{"compound": "ClPbSb", "space_group": "P3m1", "method": "DFT-PBEsol", "lowest zone-center optical phonon frequency (negative if imaginary) [cm⁻¹]": 23.77}
{"compound": "Er3Ni3Sb4", "space_group": "I-43d", "method": "DFT-PBE", "unit-cell parameter a [Å]": 9.435}
{"compound": "Pb", "space_group": "Im-3m", "method": "MEAM (force field)", "cell volume per atom [Å^3/atom]": 27.7, "experimental value": "Pb (Fm-3m): volume = 30.33 Å³/atom (diffraction)"}
{"compound": "CoGa4Th", "space_group": "Cmcm", "system": "uniaxial strain ε = -4.5% along [001]", "method": "DFT (r2SCAN)", "ΔE vs. the undeformed cell [meV per atom]": 14.86, "σ (uniaxial, tension positive) [GPa]": -6.205}
{"compound": "wurtzite GaSb", "space_group": "P63mc", "system": "+1% equibiaxial strain in (10-10)", "method": "DFT-PBEsol", "cell volume per atom [Å^3/atom]": 28.9}
{"compound": "Ta2NbSi6", "space_group": "C222", "system": "-1% biaxial strain in the (001) plane", "method": "DFT-PBE", "unit-cell parameter a [Å]": 4.759, "b-axis length [Å]": 8.246, "unit-cell parameter c [Å]": 6.623, "theoretical density [g/cm^3]": 7.965, "nearest-neighbor distance averaged over all atoms [Å]": 2.583, "shortest Nb–neighbor distance in the first coordination shell [Å]": 2.612}
{"compound": "NiPt", "space_group": "Pm-3m", "method": "DFT-PBEsol", "cell volume per atom [Å^3/atom]": 12.7}
{"compound": "Cs2F3Na", "space_group": "P-3m1", "method": "DFT-PBE", "me* [m_0]": 0.43}
{"compound": "MoOS", "space_group": "P4/nmm", "method": "r2SCAN+D3(BJ)-ATM+SOC", "density of states within about 0.2 eV of the Fermi energy [states/eV per atom]": 0.520}
{"compound": "GeN4Si2", "space_group": "P21/m", "system": "+1.2% equibiaxial strain in (100)", "method": "HSE06@PBE", "theoretical Eg (direct) [eV]": 5.176}
{"compound": "C3Ge2Si5", "space_group": "R3m", "system": "strained +3.38% in shear between [0001] and [1-100]", "method": "DFT-PBEsol", "nearest-neighbor distance averaged over all atoms [Å]": 1.990, "shortest Ge–neighbor distance in the first coordination shell [Å]": 2.300, "maximum first-shell bond length around germanium [Å]": 2.404}
{"compound": "LaSi2", "space_group": "P6/mmm", "system": "lattice fixed to that of LaGa2", "method": "DFT-PBE", "lowest zone-center optical phonon frequency (negative if imaginary) [cm⁻¹]": 83.85}